DFT results

[GGA-PBEsol] S6 Ta2 W1, isolated sheet (remark: doubtful: the cell and its end members may not have kept one structure): energy of mixing from WS2 and TaS2 as such sheets = 15.33 meV/atom
[MACE-MPA-0 (machine-learned potential)] Al1 Ga1 Li2 O4 (C2/m): bulk modulus = 145 GPa
[r²SCAN] cubic Mg2Sn: calculated band gap = 0.23 eV [expt.: band gap 0.36 eV (antifluorite, 0 K)]
[GGA-PBEsol] Ge2Si3 (C2/m), (100) surface, 9.8 Å film, hydrogen-capped: electron affinity = 3.59 eV
[GGA-PBEsol] (0 0 1)-oriented Re1 S1 Te1 surface (F-43m), 10.0 Å film: mean distance to the nearest neighbour = 2.449 Å, distance between the film's outermost nuclei = 8.114 Å, shortest distance between two atoms = 2.272 Å
[PET-OMat-S (machine-learned potential)] S4 Sn1 Ti1 (C2/m) (remark: doubtful: it includes the strain energy of another functional's geometry): formation energy = -0.75 eV per atom
[LDA] Ga1 In1 S2 (R3m), isolated sheet, 1 layer (remark: doubtful): ionization potential = 6.67 eV
[GGA-PBEsol] (0 1 0)-oriented As4 Ga3 In1 surface (Cm), 4.1 Å film: electron affinity = 3.74 eV
[revPBE] (11-20)-oriented Al3 Ga1 N3 P1 surface (P3m1), 8.3 Å film: ionization potential = 4.39 eV
[r²SCAN+D3(BJ)] S1 Sb2 Te2 (C2/m): calculated band gap = 0.00 eV
[Stillinger-Weber (force field)] Cd1 S1 Se2 Te1 Zn3 (Cmm2): bulk modulus = 73 GPa
[revPBE] (10-10)-oriented hcp Pd surface (P6_3/mmc), 4.8 Å film: work function = 5.07 eV [expt.: Pd (Fm-3m): work function 5.33 eV (from a review of measurements)]
[r²SCAN] defect chalcopyrite HgGa2Se4 (I-4), point defect Br_Se, 1 in 20: substitution energy = 0.80 eV
[GGA-PBE] (0 0 1)-oriented Co1 Ge1 Ni1 Si1 surface (P2_1), 13.6 Å film (remark: doubtful: it includes the strain energy of another functional's geometry): surface energy = 1.15 J/m²
[rev-vdW-DF2] Ru1 Te2, (010) slab, about 13 Å thick, with Se for the outermost Te: electron affinity = 4.91 eV
[PET-OMAD-S (machine-learned potential)] (1 0 0)-oriented C2 Mo1 Ta1 surface (Imm2), 5.9 Å film: surface energy = 3.19 J/m²
[MACE-MPA-0 (machine-learned potential)] Al3 In1 O8 Zn2 (Cm): bulk modulus = 177 GPa
[PBE+D3(BJ)] InVSe4 (P2/m), sheet, 1 layer: work function = 5.62 eV
[PBE+D3] (1 1 0)-oriented CsCl-type MgAu surface, 11.5 Å film: density of states within about 0.2 eV of the Fermi level = 0.332 states/eV per atom
[GGA-PBEsol] Hf2 N8 Si3 Zr1 (P1), point defect V_N^{0} (site 8 of 8), 28-atom cell: mean outward shift of the defect site's first shell of neighbours = -0.085 Å, largest shift of a host atom = 0.163 Å
[PET-OMat-S (machine-learned potential)] (11-20)-oriented C2 Ge1 Pb3 surface (P3m1), 4.0 Å film: surface energy = 0.51 J/m²
[SevenNet-0 (machine-learned potential)] Al1 O4 Sc1 Zn1 (R3m): volume = 11.1 Å³ per atom
[PBE+D3(BJ)] C2 Ge1 Si3 (C2) (remark: doubtful: it includes the strain energy of another functional's geometry): formation energy = 0.20 eV per atom
[r²SCAN+rVV10+SOC] Ge1 S3 Sb6 Sn2 Te9 (Cm) (remark: doubtful: it includes the strain energy of another functional's geometry): energy of mixing from GeSb2STe3 and SnSb2STe3 in the R3m structure = -0.315 meV/atom